How well do first-principles methods describe Ge(TeO3)2 (P21/c)?

Volume: calculated: MACE-MPA-0 (machine-learned potential) 15.99 Å³/atom; DFT-r2SCAN 15.34 Å³/atom; SevenNet-l3i5 (machine-learned potential) 15.63 Å³/atom; HSEsol 14.76 Å³/atom; DFT-HSE06 15.47 Å³/atom; SevenNet-0 (machine-learned potential) 15.65 Å³/atom; DFT-PBE 15.9 Å³/atom; CHGNet 0.3.0 (machine-learned potential) 15.72 Å³/atom; r2SCAN+rVV10 14.83 Å³/atom; DFT-PBEsol 14.69 Å³/atom; HSE06+D3 14.5 Å³/atom; AFQMC on the volume (with the RPA's size correction) 15 Å³/atom; r2SCANh 15.25 Å³/atom; PET-OMAD-S (machine-learned potential) 14.49 Å³/atom | lab: 14.81 Å³/atom (293 K, diffraction)